Computed values

crystal; symmetry; case; method; remark; result; experimental value
In2B5N7; Cm; Si substituting for B (site 4 of 5), 1 in 15; DFT (r2SCAN); -; "lattice parameter a 14.36 Å; b 2.701 Å; c-axis length 6.695 Å; average distance from the dopant site to its 4 nearest neighbors 1.749 Å; per-atom volume change ΔV/V_0 3.946 %"; -
triclinic Zr2Ni2P3 (zirconium nickel phosphide); No. 2; Pd on the Ni site (site 1 of 2), 1 in every 8 substituted; DFT (PBEsol); -; substitution energy 0.51 eV; -
Ta8W; I4/mmm; (100) surface, 4.9 Å film; DFT (PBEsol); -; density of states N(E) averaged over approximately E_F ± 0.2 eV 0.694 states/eV per atom; -
orthorhombic V2HfMoO8 (vanadium hafnium molybdenum oxide); No. 35; -; DFT (PBEsol); -; K_0 243 GPa; -
rhombohedral Sc3AlO6 (scandium aluminum oxide); No. 148; P on the O site (site 2 of 2), 1 in every 24 substituted; DD-r2SCANH; doubtful; computed width of the largest electronic gap close to E_F 2.718 eV; -
spinel Cu2GeO4; -; -; hybrid DFT (HSE06); -; "computed width of the largest electronic gap close to E_F 3.208 eV; computed E_LUMO − E_HOMO 3.208 eV; largest atomic spin magnetic moment 0.763 Bohr magnetons"; ordered moment = 0.89 μB (for Cu, 2 K, neutron powder diffraction)
tetragonal YPt2Cu intermetallic; No. 139; (100)-oriented surface, d_slab = 10.2 Å; MS-PBEl; doubtful: it includes the strain energy of another functional's geometry; γ_surf 1.56 J m-2; -
NbW2S3TeSe2; Cm; -; MACE-MPA-0 (machine-learned potential); doubtful: it includes the strain energy of another functional's geometry; ΔE_mix vs. Cm NbW2S3Te3 and Cm NbW2S3Se3 2.100 meV per atom; -